First-principles data

When Ga$_8$P$_7$As in F$\bar{4}$3m, no. 216 (+0.75% biaxial strain in the (111) plane) is calculated with HSE06@PBE, the calculated direct gap E$_g$,dir is 2.020 eV.
We ran DFT-r2SCAN on TaTi4C5 in I4/mmm (+1.6% biaxial strain in the (100) plane, other dimensions held) and found that its electronic density of states near the Fermi level (within about 0.2 eV) is 0.204 states/eV per atom.
We ran PET-MAD-S 1.6 (machine-learned potential) on a sheet of TaSe$_2$ (remark: without LO-TO splitting) and found that its highest-frequency Γ mode without LO–TO splitting is 262 cm⁻¹.
We ran DFT (LDA) on beta-Si$_3$N$_4$ and found that its ⟨ε$_∞$⟩ is 4.280. Experimentally, it has an electronic permittivity of 4.